With r²SCAN+rVV10, we obtain for Y16Bi15Te17 (P-42m, tetragonal) an atomic volume of 29.5 A^3/atom.

With r²SCAN+rVV10, we obtain for the (320) surface of InAlAs2 (Pna21) a surface energy per unit area of 0.76 J m⁻².

Calculations on Lu4Sc4GaAl7O24 (P-1) with HSE06 hybrid DFT yield a static dielectric constant of 18.4.

Calculations on SrCaTiO4 (Pbcm, orthorhombic) with the study of doping limits (r²SCAN, against HSE06's band edges) yield a depth of the n-type pinning level below the bottom of the conduction band of -1.25 eV.

Calculations on Hf7Ti2Bi6 (P-3c1, trigonal) with r2SCAN meta-GGA yield an atomic volume of 26.2 A^3/atom.

Calculations on inverse perovskite Sr3SbN with r²SCAN+rVV10 yield a mass per unit volume of 4.81 g/cm³, a ΔE vs. competing phases of -105 meV atom⁻¹ and an atomisation energy per atom of 3.85 eV atom⁻¹.

With r2SCAN meta-GGA, we obtain for NaScSe2 (R-3m) a net magnetization of 0.00 Bohr magnetons per atom.

Calculations on otavite (cadmium carbonate) with r2SCAN meta-GGA yield an atomic volume of 11.5 A^3/atom. Experiment gives CdCO3 (R-3c) a volume of 11.39 Å³/atom (diffraction).

Calculations on Cs4PdTe2Br2 (Cmmm, orthorhombic) with DD-r²SCANH with spin-orbit coupling yield an Eg^dir − Eg (DD-r2SCANH) of 0.88 eV.

With HSE06 with spin-orbit coupling, we obtain for Ca4Bi2O (I-42d, tetragonal) a difference between the direct and fundamental band gaps (HSE06+SOC) of 0.16 eV and a SOC-induced band gap narrowing (HSE06) of 0.32 eV.

With r2SCAN meta-GGA, we obtain for a (101)-oriented surface of Ca2VO4 (Pbam, orthorhombic) a surface energy per unit area of 0.79 J m⁻².

With r²SCAN+rVV10, we obtain for a neutral Ba-site vacancy (V_Ba) in Ba3BiO5 (C2/m, monoclinic) a total magnetic moment difference (cell with one vacancy minus perfect cell) of 0.00 μB.

With r2SCAN meta-GGA, we obtain for MgZnO2 (I41/amd, tetragonal) a mass per unit volume of 5.31 g/cm³, a ΔE vs. competing phases of 46 meV atom⁻¹ and an atomisation energy per atom of 4.47 eV atom⁻¹.

Calculations on the (101) surface of Mn6Fe2NbN9 (C2/m) with r2SCAN meta-GGA yield an E_vac − EF of 3.87 eV.

Calculations on Ba3IrO6 (P21/c) with r2SCAN meta-GGA yield a mass per unit volume of 6.91 g/cm³ and an atomisation energy per atom of 5.25 eV atom⁻¹.

With HSE06 hybrid DFT, we obtain for Cd5Be2O7 (C2) a calculated energy gap of 1.90 eV.

With r2SCAN meta-GGA, we obtain for ThCr2Si2-type LaCo2P2 an atomic volume of 15.9 A^3/atom.

With r2SCAN meta-GGA, we obtain for TaNbSi (Fmmm, orthorhombic) a mass per unit volume of 10.35 g/cm³, a ΔE vs. competing phases of 30 meV atom⁻¹, an atomisation energy per atom of 6.97 eV atom⁻¹ and a density of states at the Fermi level of 0.52 per eV per atom.

With r²SCAN+U, we obtain for a (010)-oriented surface of copper pyroarsenate (Cu2As2O7) (C2/c, monoclinic) a surface energy per unit area of 0.73 J m⁻².

With r2SCAN meta-GGA, we obtain for a native O interstitial (O_i) in RbLaO(CO3) (P-6m2, hexagonal) a net cell magnetic moment change ΔM for one added O atom of 0.00 μB and an energy above rivals with one O atom added of 46 meV per atom.

With r2SCAN meta-GGA, we obtain for a neutral O-site vacancy (V_O) in La2CuAlO6 (Pmna, orthorhombic) a total magnetic moment difference (cell with one vacancy minus perfect cell) of 0.00 μB.

With r2SCAN meta-GGA, we obtain for LuGe2 (Cmmm) a mass per unit volume of 8.78 g/cm³, a ΔE vs. competing phases of 31 meV atom⁻¹, an atomisation energy per atom of 4.58 eV atom⁻¹ and a density of states at the Fermi level of 0.36 per eV per atom.

Calculations on scandium(III) telluride (Sc2Te3) (C2/c, monoclinic) (start: r²SCAN) with GW (G0W0 from r²SCAN) yield a calculated energy gap of 1.09 eV.

Calculations on ScSbO4 (P2/c, monoclinic) with r²SCAN+rVV10 yield an atomic volume of 11.7 A^3/atom.